First-principles data

crystal	space group	system	functional	remark	result	observed
TiAu4	I4/m	+3% uniaxial strain along [110]	HSE12	-	density of states within about 0.2 eV of the Fermi level 0.215 states/eV per atom; energy relative to the unstrained cell 3.223 meV/atom; uniaxial stress, positive in tension 1.787 GPa	-
monoclinic NiAgRu6	P2/m	-	PBEsol	-	density of states within about 0.2 eV of the Fermi level 0.967 states/eV per atom; shear modulus (Hill average) 147.5 GPa; Young's modulus (Hill average) 376.0 GPa; Poisson's ratio (Hill average) 0.275; longitudinal speed of sound in a polycrystal 6.309 km/s; transverse speed of sound in a polycrystal 3.516 km/s	-
orthorhombic Ag2Cu2Al	Imm2	-	SG4	-	density of states within about 0.2 eV of the Fermi level 0.272 states/eV per atom	-
V8Zn	I4/mmm	+1% uniaxial strain along [100], other dimensions held	r2SCAN	doubtful: the average over energy may be far from the value at the Fermi level itself, and can even change the other way	density of states within about 0.2 eV of the Fermi level 1.185 states/eV per atom	-
tetragonal Ti3Ag2	I4/mmm	-	HISS	-	density of states within about 0.2 eV of the Fermi level 0.713 states/eV per atom	-
cubic GaGe	F-43m	-	PBEsol	-	density of states within about 0.2 eV of the Fermi level 0.582 states/eV per atom; mean Fermi velocity 7.652 10⁵ m/s; elastic constant C11 54.37 GPa; elastic constant C12 58.40 GPa; elastic constant C44 -0.54 GPa	-
orthorhombic LaNiGaSi	Cmcm	-	r2SCAN	-	density of states within about 0.2 eV of the Fermi level 0.522 states/eV per atom; shear modulus (Hill average) 55.45 GPa; Young's modulus (Hill average) 140.3 GPa; Poisson's ratio (Hill average) 0.265; longitudinal speed of sound in a polycrystal 5.168 km/s; transverse speed of sound in a polycrystal 2.920 km/s	-
tetragonal Ru4Ni5	I4/mmm	using the Fe4Ni5 cell parameters	WC	-	density of states within about 0.2 eV of the Fermi level 1.409 states/eV per atom	-
Mn2AlB2 MAB phase	Cmmm	-	PBEsol+SOC	-	density of states within about 0.2 eV of the Fermi level 0.547 states/eV per atom; largest spin moment on one atom 0.347 μB; largest orbital moment on one atom, in size 0.001 μB	ordered moment = 0.71 μB (for Mn, at 1.6 K, by neutron diffraction)
trigonal HgGe3C2	P3m1	-	r2SCAN	-	density of states within about 0.2 eV of the Fermi level 0.273 states/eV per atom	-
Cu2TiN2	P-3m1	-	WC	-	density of states within about 0.2 eV of the Fermi level 0.186 states/eV per atom	-
tetragonal ZrHfCu	P4/mmm	-	optB86b-vdW	-	density of states within about 0.2 eV of the Fermi level 0.568 states/eV per atom	-